Computed values

Crystal & Space group & Method & Remark & Result & experiment \\
\hline
hexagonal Co2HCl3 & P6322, #182 & r2SCAN+U & - & largest local moment 2.18 μB; spontaneous magnetization 0.00 T; energy advantage of parallel spin alignment over the best alternative arrangement -83 meV per magnetic atom & - \\
tetragonal Cs2AgNiF6 & I4/mmm, #139 & r2SCAN+U & the magnetic order is undecided & largest local moment 1.64 μB; spontaneous magnetization 0.07 T; energy advantage of parallel spin alignment over the best alternative arrangement 1 meV per magnetic atom & - \\
hexagonal barium monoferrite (BaFe2O4) & P6322, #182 & PBE & - & largest local moment 3.14 μB; spontaneous magnetization 0.00 T & BaFe2O4 (Cmc21): ordered moment = 4.58 μB (for Fe) \\
L21 Ti2FeAl & - & PBE & - & largest local moment 1.46 μB; spontaneous magnetization 0.00 T; abs((N_↑ − N_↓)/(N_↑ + N_↓)) at E_F 0.0 %; energy advantage of parallel spin alignment over the best alternative arrangement -8 meV per magnetic atom & - \\
hexagonal Cr2BeB6 & P6/mmm, #191 & r2SCAN & - & largest local moment 1.86 μB; spontaneous magnetization 0.64 T; abs((N_↑ − N_↓)/(N_↑ + N_↓)) at E_F 6 %; energy advantage of parallel spin alignment over the best alternative arrangement 19 meV per magnetic atom & - \\
tetragonal HfMnPd2 & I4/mmm, #139 & r2SCAN & - & largest local moment 4.05 μB; spontaneous magnetization 0.00 T; abs((N_↑ − N_↓)/(N_↑ + N_↓)) at E_F 0.0 %; energy advantage of parallel spin alignment over the best alternative arrangement -42 meV per magnetic atom & - \\
tetragonal YFeB & P4/nmm, #129 & r2SCAN+rVV10 & the magnetic order is undecided & largest local moment 1.77 μB; spontaneous magnetization 0.40 T; abs((N_↑ − N_↓)/(N_↑ + N_↓)) at E_F 34 %; energy advantage of parallel spin alignment over the best alternative arrangement 0.0 meV per magnetic atom & - \\
CaUF6 & Pmma & r2SCAN & the magnetic order is undecided & largest local moment 1.69 μB; spontaneous magnetization 0.24 T; energy advantage of parallel spin alignment over the best alternative arrangement 0.0 meV per magnetic atom & - \\
orthorhombic Li2Co(PO4)F & Pnma, #62 & r2SCAN+U+rVV10 & - & largest local moment 2.61 μB; spontaneous magnetization 0.00 T; energy advantage of parallel spin alignment over the best alternative arrangement -5 meV per magnetic atom & - \\
monoclinic VP2O7 & Cm, #8 & PBE & - & largest local moment 0.71 μB; spontaneous magnetization 0.00 T; energy advantage of parallel spin alignment over the best alternative arrangement -13 meV per magnetic atom & - \\
Ta3Ni5 & P4/mmm & PBE & - & largest local moment 0.20 μB; spontaneous magnetization 0.04 T; abs((N_↑ − N_↓)/(N_↑ + N_↓)) at E_F 8 %; energy advantage of parallel spin alignment over the best alternative arrangement 0.0 meV per magnetic atom & - \\
orthorhombic Na4AgVCl8 & Cmmm, #65 & r2SCAN+rVV10 & the magnetic order is undecided & largest local moment 1.78 μB; spontaneous magnetization 0.00 T; energy advantage of parallel spin alignment over the best alternative arrangement 0.0 meV per magnetic atom & - \\
CsLuMnS3 & Cmcm & r2SCAN & - & largest local moment 3.99 μB; spontaneous magnetization 0.00 T; energy advantage of parallel spin alignment over the best alternative arrangement -92 meV per magnetic atom & - \\
hexagonal Mn3Co3Ge2S & P-62m, #189 & PBE & - & largest local moment 2.93 μB; spontaneous magnetization 1.08 T; abs((N_↑ − N_↓)/(N_↑ + N_↓)) at E_F 69 %; energy advantage of parallel spin alignment over the best alternative arrangement 34 meV per magnetic atom & - \\
triclinic MgFeF6 & P-1, #2 & r2SCANh & - & largest local moment 3.23 μB; spontaneous magnetization 0.00 T; energy advantage of parallel spin alignment over the best alternative arrangement -2 meV per magnetic atom & - \\
monoclinic rhenium dioxide & - & r2SCAN & - & largest local moment 0.42 μB; spontaneous magnetization 0.00 T; abs((N_↑ − N_↓)/(N_↑ + N_↓)) at E_F 0.0 %; energy advantage of parallel spin alignment over the best alternative arrangement -8 meV per magnetic atom & - \\
orthorhombic Na2VF4 & Cmmm, #65 & r2SCAN & - & largest local moment 2.23 μB; spontaneous magnetization 0.00 T; energy advantage of parallel spin alignment over the best alternative arrangement -7 meV per magnetic atom & - \\
orthorhombic RbFe4Pa3O12 & Amm2, #38 & r2SCAN+U & - & largest local moment 3.48 μB; spontaneous magnetization 0.00 T; energy advantage of parallel spin alignment over the best alternative arrangement -45 meV per magnetic atom & - \\
monoclinic LiCu4FeO8 & P2/m, #10 & r2SCAN & - & largest local moment 3.22 μB; spontaneous magnetization 0.00 T; energy advantage of parallel spin alignment over the best alternative arrangement -25 meV per magnetic atom & - \\
KCr2F6 & I-4m2 & r2SCAN+U+rVV10 & - & largest local moment 3.08 μB; spontaneous magnetization 0.00 T; energy advantage of parallel spin alignment over the best alternative arrangement -12 meV per magnetic atom & - \\
Rb2MnPdCl6 & P4/mmm & r2SCAN+U+rVV10 & - & largest local moment 4.34 μB; spontaneous magnetization 0.00 T; energy advantage of parallel spin alignment over the best alternative arrangement -60 meV per magnetic atom & - \\
triclinic NaNi3F12 & P-1, #2 & r2SCAN+U & - & largest local moment 1.00 μB; spontaneous magnetization 0.06 T & - \\
K2VCl6 & I4/mmm & r2SCAN+U & the magnetic order is undecided & largest local moment 0.97 μB; spontaneous magnetization 0.05 T; energy advantage of parallel spin alignment over the best alternative arrangement 0.0 meV per magnetic atom & - \\
triclinic HgCdCoWO6 & P1, #1 & r2SCAN+U & - & largest local moment 2.91 μB; spontaneous magnetization 0.00 T; energy advantage of parallel spin alignment over the best alternative arrangement -56 meV per magnetic atom & - \\
triclinic HgFe2TaO6 & P-1, #2 & r2SCAN+U & - & largest local moment 3.89 μB; spontaneous magnetization 0.00 T; energy advantage of parallel spin alignment over the best alternative arrangement -103 meV per magnetic atom & - \\
orthorhombic CsNiPdF5 & Imma, #74 & r2SCAN+rVV10 & - & largest local moment 1.69 μB; spontaneous magnetization 0.00 T; energy advantage of parallel spin alignment over the best alternative arrangement -11 meV per magnetic atom & - \\
tetragonal GdAl4 & I4/mmm, #139 & r2SCAN & - & largest local moment 7.20 μB; spontaneous magnetization 0.00 T; abs((N_↑ − N_↓)/(N_↑ + N_↓)) at E_F 0.0 %; energy advantage of parallel spin alignment over the best alternative arrangement -29 meV per magnetic atom & - \\
trigonal FeRh8 & P-3m1, #164 & r2SCAN & the magnetic order is undecided & largest local moment 3.17 μB; spontaneous magnetization 0.32 T; abs((N_↑ − N_↓)/(N_↑ + N_↓)) at E_F 9 %; energy advantage of parallel spin alignment over the best alternative arrangement 0.0 meV per magnetic atom & - \\
tetragonal Na10Mn13P12 & P-4m2, #115 & r2SCAN & the magnetic order is undecided & largest local moment 4.15 μB; spontaneous magnetization 0.09 T; energy advantage of parallel spin alignment over the best alternative arrangement -509 meV per magnetic atom & - \\
Cr2F5 & C2/m & r2SCAN+U & - & largest local moment 2.91 μB; spontaneous magnetization 0.00 T; energy advantage of parallel spin alignment over the best alternative arrangement -74 meV per magnetic atom & Cr2F5 (C2/c): ordered moment = 2.66 μB (for Cr, 2 K, neutron powder diffraction) \\
Sr2Co2O5 & Pmmm & r2SCAN+U & - & largest local moment 2.75 μB; spontaneous magnetization 0.00 T; energy advantage of parallel spin alignment over the best alternative arrangement -330 meV per magnetic atom & SrCoO2.5 (Ima2): ordered moment = 3.12 μB (for Co, give or take 0.13, the larger of two, on the octahedral site, at 10 K, by neutron diffraction, on a powder) \\
tetragonal EuCrO2 & P4/mmm, #123 & r2SCAN & - & largest local moment 6.55 μB; spontaneous magnetization 0.00 T; abs((N_↑ − N_↓)/(N_↑ + N_↓)) at E_F 0.0 %; energy advantage of parallel spin alignment over the best alternative arrangement -175 meV per magnetic atom & - \\